{"formula": "Sc3AlN4", "sg": "I4/mmm", "case": "C substituting for N (next to 1 Al and 5 Sc), 1 in 16", "xc": "PBE", "remark": "doubtful", "energy of substitution [eV]": 3.7}
{"formula": "cubic In₂Ge₂O₇", "sg": "#227", "case": "substitutional Sn impurity at the In site, on 1 of 8 sublattice sites", "xc": "LAK", "remark": "doubtful: it includes the strain energy of another functional's geometry", "energy of substitution [eV]": 2.0}
{"formula": "monoclinic Ge₂SSe", "sg": "#11", "case": "2D sheet, 1L", "xc": "rev-vdW-DF2", "E_vac − E_VBM [eV]": 4.8, "experimental value": "Ge2SSe (alloy, Pnma): ionisation energy 5.6 eV (XPS)"}
{"formula": "orthorhombic Ta₂B", "sg": "#60", "xc": "PET-OMat-S (machine-learned potential)", "Hill-averaged shear modulus G_H [GPa]": 57.47, "VRH Young's modulus [GPa]": 157.8}
{"formula": "rhombohedral Al₂AsSb(112̄0) surface", "sg": "#160", "case": "film thickness 8.5 Å", "xc": "PBEsol", "remark": "doubtful: it includes the strain energy of another functional's geometry", "surface energy γ [J m-2]": 0.7}
{"formula": "TiMo", "sg": "Pm-3m", "xc": "r²SCAN", "near-Fermi-level density of states (DOS, window half-width ≈ 0.4 eV) [states/eV per atom]": 1.484}
{"formula": "trigonal Ta₂NbC₃", "sg": "#164", "xc": "PET-MAD-S 1.6 (machine-learned potential)", "Hill-averaged shear modulus G_H [GPa]": 132.9, "VRH Young's modulus [GPa]": 336.4, "elastic stiffness constant C11 [GPa]": 410.4, "elastic stiffness constant C12 [GPa]": 127.5, "elastic stiffness constant C13 [GPa]": 182.9, "elastic stiffness constant C33 [GPa]": 349.3}
{"formula": "trigonal InGaSeTe", "sg": "#156", "case": "2D sheet, 1L", "xc": "HSE06@PBE", "remark": "doubtful", "electron affinity [eV]": 4.2}